Simulation summary

- ZrSi2 [Cmcm]: vdW-DF3-opt2 volume per atom 16.7 Å^3/atom [measured: volume 16.71 Å³/atom (diffraction)]
- rocksalt cesium hydride: r²SCANh volume per atom 32.4 Å^3/atom [measured: volume 32.40 Å³/atom (diffraction)]
- tistarite (titanium(III) oxide): MS2 bulk modulus K 228 GPa [measured: bulk modulus 207.6 GPa (adiabatic)]
- rocksalt gadolinium arsenide: LAK lattice parameter a 5.969 angstrom [measured: a = 5.864 Å]
- ThOTe [P4/nmm]: optB86b-vdW ΔEf -2.75 eV/atom
- δ-MoN [P63mc]: revTPSS bulk modulus K 355 GPa [measured: bulk modulus 360 GPa (polycrystal, ultrasonic velocities)]
- CuK₂NbS₄ [Fddd]: r2SCAN meta-GGA crystal cohesive energy 4.22 eV/atom
- spinel zinc manganite: r²SCANh calculated min. direct gap 2.46 eV [measured: band gap 1.7 eV (spinel, p-type)]
- CsYHgSe3 [Cmcm]: PBE0 calculated min. direct gap 2.98 eV [measured: band gap 2.54 eV (orthorhombic, single crystal, (001) face, measured on (001) crystal face)]
- cubic perovskite KMnF3 [Pm-3m]: BEEF-vdW spin magnetic moment of Mn 4.22 μB [measured: ordered moment 5 μB (perovskite, for Mn)]
- CsCuZrS3 [Cmcm]: r²SCANh calculated VBM–CBM gap 1.48 eV [measured: band gap 1.42 eV (diffuse reflectance)]
- D019 GeMn₃: r²SCAN+D3 volume per atom 13.3 Å^3/atom
- C15 ZrV2 [Fd-3m]: DFT (PBEsol) lattice parameter a 7.255 angstrom [measured: a = 7.442 Å (C15)]
- iron oxychloride [Pmmn]: r²SCAN0 (remark: in its own antiferromagnetic order) net magnetic moment μ 0.00 μB per atom
- IO₇Sb₅ [P2₁/c]: HSE06+D3 volume per atom 18.3 Å^3/atom [measured: volume 19.20 Å³/atom (diffraction)]
- Co3Al2Si3O12 [Ia-3d]: HSE06 hybrid DFT ΔEf -2.54 eV/atom
- O₂₀P₅Rb₃Ti₃ [Pca2₁]: r²SCANh lattice parameter a 18.314 angstrom, unit-cell edge length b 6.299 angstrom, c-axis length 14.806 angstrom [measured: a = 18.297, b = 6.304, c = 14.794 Å (orthorhombic, single crystal, 296.15 K, single-crystal XRD, on the paper's own axes)]
- NaBaP3O9 [P212121], on the r2SCAN structure: r²SCAN with spin-orbit coupling calculated VBM–CBM gap 6.32 eV
- barium orthotitanate [P2₁/c]: r²SCAN+D3 volume per atom 17.5 Å^3/atom [measured: volume 17.65 Å³/atom (diffraction)]
- B2 PdAl [Pm-3m]: rVV10 lattice parameter a 3.092 angstrom [measured: a = 3.046 Å (CsCl type (B2), high-temperature form, X-ray diffraction)]
- HoPO4 [I41/amd]: PBE+D3 rigidity modulus μ of the isotropic aggregate 65.8 GPa, tensile modulus (isotropic) 172 GPa, isotropic transverse contraction ratio 0.308, second-order elastic constant C11 282 GPa, second-order elastic constant C12 30.0 GPa, second-order elastic constant C13 98.6 GPa [measured: Young's modulus 170 GPa (polycrystal, 98% dense), Poisson's ratio 0.299 (polycrystal, 98% dense)]
- B2 RhY: r2SCAN meta-GGA volume per atom 20.0 Å^3/atom [measured: volume 19.77 Å³/atom (diffraction)]
- uraninite (uranium dioxide): revPBE ΔEf -3.10 eV/atom [measured: formation enthalpy -1084 kJ/mol (CaF2 type, 298 K)]
- hexagonal erbium disilicide: optB86b-vdW volume per atom 18.5 Å^3/atom
- perovskite KCoF3 [Pm-3m]: BLYP (remark: of the electrons alone, at long wavelengths) refractive index n 1.72, n_max − n_min 0.000 [measured: refractive index 1.468 (powder, at 589 nm, grain immersion)]
- hübnerite (manganese tungstate): B3LYP ΔEf -2.34 eV/atom [measured: formation enthalpy -1306 kJ/mol (298 K)]
- defect chalcopyrite zinc thiogallate, at the r²SCAN equilibrium geometry: LC-ωPBE calculated VBM–CBM gap 8.51 eV
- NaCl-type cesium fluoride: B3LYP second-order elastic constant C33 38.1 GPa, second-order elastic constant C44 8.4 GPa, second-order elastic constant C66 8.4 GPa [measured: C44 7.58 GPa (rocksalt)]
- chromium hexacarbonyl [Pnma]: r²SCAN+D3 (remark: D3 may have made this false) calculated VBM–CBM gap 3.81 eV
- F₆GdK₃ [P2₁/c]: BEEF-vdW ΔEf -3.46 eV/atom
- NbMn2 [P63/mmc]: LAK spin magnetic moment of Nb 0.09 μB, spin magnetic moment of Mn 3.50 μB
- 211 MAX phase AlCNb₂: r²SCAN+D3 second-order elastic constant C33 322 GPa, second-order elastic constant C44 153 GPa, second-order elastic constant C66 113 GPa